We ran MACE-MPA-0 (machine-learned potential) on HfTiGe₂ (Amm2) (remark: doubtful) and found that its E_f is -0.46 eV atom⁻¹.
When AuPdSn₂ (P3̄m1) is calculated with DFT-PBE, the E_f is -0.35 eV atom⁻¹.
We ran MACE-MPA-0 (machine-learned potential) on MnPdTe₂ (P3̄m1) and found that its E_f is -0.26 eV atom⁻¹.
When LiGaTe₂ (R3m) is calculated with DFT-r2SCAN (remark: doubtful: it includes the strain energy of another functional's geometry), the E_f is -0.64 eV atom⁻¹.
When chalcopyrite CuInS₂ (I4̄2d) is calculated with PBEsol+D3 (remark: doubtful: it includes the strain energy of another functional's geometry), the E_f is -0.58 eV atom⁻¹. When it is measured, the formation enthalpy is -222 kJ/mol (give or take 0.034, from 902 to 1,110 K, by Knudsen-cell mass spectrometry).
We ran MACE-MPA-0+D3(BJ) (machine-learned potential) on NiBr₂ (R3̄m) and found that its E_f is -0.62 eV atom⁻¹. As measured, it has a formation enthalpy of -212.1 kJ/mol (298.15 K).
When Ni2GeSi (Pmc21) is calculated with DFT-PBEsol (remark: doubtful: it includes the strain energy of another functional's geometry), the E_f is -0.43 eV atom⁻¹.
When TiSi (Cmmm) is calculated with SCAN (remark: doubtful: it includes the strain energy of another functional's geometry), the E_f is -0.52 eV atom⁻¹. In experiments on TiSi (Pnma), the formation enthalpy is -39.2 kcal/mol, or -0.85 eV/atom (298 K).
We ran r2SCAN+D3(BJ)-ATM on SbI₃Cl₅F₃ (P1) and found that its E_f is -1.06 eV atom⁻¹.
When Cd₂Zn₄S₃TeSe₂ (Cm) is calculated with MACE-MPA-0 (machine-learned potential), the E_f is -0.63 eV atom⁻¹.
When CoCuAl (F4̄3m) is calculated with MACE-MPA-0 (machine-learned potential), the E_f is 0.20 eV atom⁻¹.
We ran PET-OMAD-S (machine-learned potential) on LaB6 (Pm-3m) and found that its E_f is -0.39 eV atom⁻¹. In the lab, it shows a formation enthalpy of -400 kJ/mol (cubic hexaboride).
When NaBiF₄ (R3̄m) is calculated with SevenNet-0 (machine-learned potential), the E_f is -2.52 eV atom⁻¹.
We ran r2SCAN+rVV10 on CuCdHfSnO₆ (R3) (remark: doubtful: it includes the strain energy of another functional's geometry) and found that its E_f is -2.08 eV atom⁻¹.
When a sheet of LiBiCl₄ (C2/m) (1-layer) is calculated with RPBE+D3 (remark: doubtful: it includes the strain energy of another functional's geometry), the E_f is -1.28 eV atom⁻¹.
We ran BLYP on θ-Al₂O₃ (remark: doubtful: it includes the strain energy of another functional's geometry) and found that its E_f is -3.21 eV atom⁻¹. Experiment gives Al2O3 (phase not stated) a formation enthalpy of -1676 kJ/mol (298.15 K).
We ran DFT-PBEsol on Ga2Al2AsSb3 (Cm) and found that its E_f is -0.17 eV atom⁻¹.
When CdIn₂Se₄ (I4̄2m) is calculated with DFT-PBEsol, the E_f is -0.53 eV atom⁻¹.
We ran DFT-PBEsol on K₄Mg₄Sb₃As (I4mm) and found that its E_f is -0.61 eV atom⁻¹.
When NaLiNb₄O₁₀ (C2/m) is calculated with DFT-r2SCAN (remark: doubtful: it includes the strain energy of another functional's geometry), the E_f is -2.68 eV atom⁻¹.
We ran rev-vdW-DF2 on LiInSe2 (Pna21) (remark: doubtful: it includes the strain energy of another functional's geometry) and found that its E_f is -0.85 eV atom⁻¹.
When V₃Si₄As₂ (C222) is calculated with DFT (LDA) (remark: doubtful: it includes the strain energy of another functional's geometry), the E_f is -0.39 eV atom⁻¹.
When MnFe₂CoNi₂ (P2/m) is calculated with DFT-PBE, the E_f is 0.00 eV atom⁻¹.
When InAl2Sb3 (P3m1) is calculated with DFT-PBE, the E_f is -0.14 eV atom⁻¹.